DFT results

## orthorhombic boron nitride (BN) (Fmm2, #42), +2.25% shear strain between [001] and [100]
LDA results
remark: without LO-TO splitting
highest phonon wavenumber at q = 0 (without LO–TO splitting): 1392 cm^-1
lab value: unstrained BN (hexagonal, P63/mmc): highest zone-centre phonon = 1370 cm⁻¹ (Lorentz oscillator parameters from literature infrared data)

## cubic lithium astatide (LiAt) (F-43m, #216)
HSE06 results
remark: without LO-TO splitting
highest phonon wavenumber at q = 0 (without LO–TO splitting): 243 cm^-1